First-principles data

## YB6 [Pm-3m]
r2SCAN results
remark: without LO-TO splitting
highest optical phonon frequency at Γ: 1348 cm⁻¹

## PdCoGeSi [Pmn21]
PET-OMat-S (machine-learned potential) results
remark: without LO-TO splitting
highest optical phonon frequency at Γ: 415 cm⁻¹

## Zn5Pb [R32]
PET-OMAD-S (machine-learned potential) results
remark: without LO-TO splitting
highest optical phonon frequency at Γ: 186 cm⁻¹

## LaVMo2 [P2/m]
PET-OMat-S (machine-learned potential) results
remark: without LO-TO splitting
highest optical phonon frequency at Γ: 237 cm⁻¹

## defect chalcopyrite ZnIn2Te4
LDA results
remark: without LO-TO splitting
highest optical phonon frequency at Γ: 192 cm⁻¹
experiment: highest zone-centre phonon 171 cm⁻¹ (far-infrared reflectivity)

## InSbTe2 [I4/mcm]
PET-MAD-S 1.6 (machine-learned potential) results
remark: without LO-TO splitting
highest optical phonon frequency at Γ: 157 cm⁻¹

## L10 PdPt
SevenNet-0 (machine-learned potential) results
remark: without LO-TO splitting
highest optical phonon frequency at Γ: 133 cm⁻¹

## MgHg2Zn2S5 [Imm2]
MACE-MPA-0 (machine-learned potential) results
remark: without LO-TO splitting
highest optical phonon frequency at Γ: 338 cm⁻¹

## In2SeS [R3m]
PBEsol+D3(BJ) results
remark: without LO-TO splitting
highest optical phonon frequency at Γ: 271 cm⁻¹

## AuAlTe2 [P3m1]
SevenNet-0 (machine-learned potential) results
remark: without LO-TO splitting
highest optical phonon frequency at Γ: 307 cm⁻¹

## Ba3WSe6 [Fm-3m]
PET-MAD-S 1.6 (machine-learned potential) results
remark: without LO-TO splitting
highest optical phonon frequency at Γ: 276 cm⁻¹

## ordered Zn0.5Hg0.5Te [R3m], biaxial ε∥ = -2%, (0001) plane
Stillinger-Weber (force field) results
remark: without LO-TO splitting
highest optical phonon frequency at Γ: 270 cm⁻¹

## CdI2-type MgI2 [P-3m1]
vdW-DF2 results
remark: without LO-TO splitting
highest optical phonon frequency at Γ: 248 cm⁻¹

## C15 ZrV2 [Fd-3m], biaxial ε∥ = +2.4%, (001) plane
MACE-MPA-0 (machine-learned potential) results
remark: without LO-TO splitting
highest optical phonon frequency at Γ: 141 cm⁻¹

## RuNi2Si6 [I4/mmm]
SevenNet-l3i5 (machine-learned potential) results
remark: without LO-TO splitting
highest optical phonon frequency at Γ: 385 cm⁻¹

## ordered Sn0.125Si0.375Ge0.5 [Pmm2]
GFN1-xTB (tight binding) results
remark: without LO-TO splitting
highest optical phonon frequency at Γ: 343 cm⁻¹